First-principles data

* cubic Cd1 Tb1 (space group Pm-3m): r²SCAN mean atomic volume 26.1 Å³ per atom [experiment: volume = 26.03 Å³/atom (diffraction)]
* K2NiF4-type strontium orthostannate (space group I4/mmm): r²SCAN first-order pressure coefficient of the electronic gap 73.3 meV/GPa, theoretical derivative of the band gap with respect to ln V -9.23 eV, theoretical aV (lowest direct gap) -9.20 eV, modulus of hydrostatic compression 126 GPa [experiment: bulk modulus = 122 GPa (powder, synchrotron XRD in a diamond anvil cell)]